Computed values

According to r²SCAN, the hafnium copper silicide Hf₂CuSi₆ (space group #65) has a density of 6.96 g/cm³, an energy above competing phases of 156 meV/atom, a cohesive energy of 5.21 eV/atom and a states at Fermi level of 0.46 per eV per atom.
According to r2SCAN+rVV10, sulfur-site phosphorus in yttrium silver sulfide YAgS₂ (space group #62) has a room-temperature width of the acceptor's emission band of 0.38 eV and a defect's Huang-Rhys factor of 16.2.
According to r²SCAN, the zirconium tantalum carbide ZrTa₃C₄ (space group #221) has a volume of 11.5 Å³ per atom.
At the r²SCAN level, the platinum bismuth phosphide Pt₆Bi₂P (space group #139) shows a net moment of 0.00 μB per atom.
According to r2SCAN, against HSE06's band edges, interstitial hydrogen in sodium rhodium chloride Na₃RhCl₆ (space group #163) has a defect's deepest level, from the nearer band edge of 1.64 eV, an interstitial hydrogen's donor level below the conduction-band bottom of 1.64 eV and a defect's acceptor level, above the valence-band top of 2.22 eV.
At the r²SCAN level, Ca2Pd6B (space group P4/mmm) shows a net moment of 0.00 μB per atom.
According to GGA-PBEsol, 1.5 µm of Al3InAs4, doped to 1e15 cm⁻³ has an energy above the binaries of 8.6 meV per atom.
At the r²SCAN level, ErAl2 (space group P6/mmm) shows a volume of 20.2 Å³ per atom.
At the r²SCAN level, the potassium sodium mercury oxide KNa₃HgO₃ (space group #129) shows a density of 4.08 g/cm³, an energy above competing phases of 16 meV/atom and a cohesive energy of 2.88 eV/atom.
According to r²SCAN, La2GdGaO6 (space group Cmc21) has a calculated least direct gap of 4.37 eV.
At the r²SCAN level, the sodium tantalum telluride NaTaTe₂ (space group #194) shows a density of 7.55 g/cm³, an energy above competing phases of 58 meV/atom and a cohesive energy of 4.02 eV/atom.
According to r²SCAN, the mercury zirconium nitride Hg₂Zr₅N₄ (space group #166) has a volume of 14.8 Å³ per atom.
At the r²SCAN level, the lithium beryllium nitride LiBeN (space group #166) shows a volume of 7.1 Å³ per atom. Experimentally, LiBeN (P21/c) has a volume of 8.58 Å³/atom (diffraction).
According to r²SCAN, Al2O3: α-Al2O3 with 1 Al, 1 F and 2 N added, and 3 O removed, in charge state +2, structure 069a96 has an energy from the start of -2.84 eV.
According to PBEsol, Si with 3 Si atom(s) removed and 1 B atom(s) added (charge state −1, configuration 188274) has an energy from the start of -2.17 eV.
According to r2SCAN+rVV10, VReO6 (space group C2) has a net moment of 0.00 μB per atom.